According to DFT-PBE, Ba3SbBO3 (P63/mmc) has a formation energy from the elements of -2.29 eV/atom.

At the r²SCAN+rVV10 level, monoclinic sodium yttrium chloride shows a volume per atom of 24.3 A^3/atom. In experiments on it, the volume is 25.23 Å³/atom (293 K, diffraction).

According to DFT-r2SCAN, Li7Ni2Rh5B4 (C2/m) has a formation energy from the elements of -0.34 eV/atom.

At the DFT-HSE06 level, monoclinic K<sub>3</sub>CuAg<sub>2</sub>P<sub>2</sub> (C2/m, No. 12) shows a net magnetization of 0.00 μB per atom.

According to DFT-r2SCAN, monoclinic potassium pyrocarbonate (P2<sub>1</sub>, No. 4) has a mass density of 2.34 g/cc, an energy relative to the most stable decomposition products of 6 meV/atom and a cohesive energy E<sub>c</sub> of 5.21 eV/atom.

According to DFT-HSE06, monoclinic Sr<sub>5</sub>SnBr<sub>6</sub> (C2/m, No. 12) has a calculated band gap of 1.47 eV.

At the DFT-HSE06 level, tetragonal RbHg<sub>2</sub>F<sub>3</sub> (P4/mmm, No. 123) shows a net magnetization of 0.00 μB per atom.

According to DFT-r2SCAN, KLi6MoO6 (R-3m) has a mass density of 3.30 g/cc, an energy relative to the most stable decomposition products of 28 meV/atom and a cohesive energy E<sub>c</sub> of 4.44 eV/atom.

At the HSE06+D3 level, triclinic SO<sub>3</sub>I<sub>2</sub>Cl (P-1, No. 2) shows a formation energy from the elements of -0.63 eV/atom.

At the DFT-PBE level, AlPO4 (Cmcm) shows a mass density of 3.36 g/cc, an energy relative to the most stable decomposition products of 102 meV/atom and a cohesive energy E<sub>c</sub> of 5.76 eV/atom. When AlPO4 (rhombohedral) is measured, the density is 2.56 g/cm³ (298 K).

According to DFT-r2SCAN, orthorhombic Sr<sub>2</sub>Cu<sub>3</sub>O<sub>5</sub> (Cmmm, No. 65) has a calculated lowest direct bandgap of 0.99 eV.

At the DFT-r2SCAN level, rhombohedral ZnMnTi₂O₆ (R3, No. 146) shows a net magnetization of 0.00 μB per atom.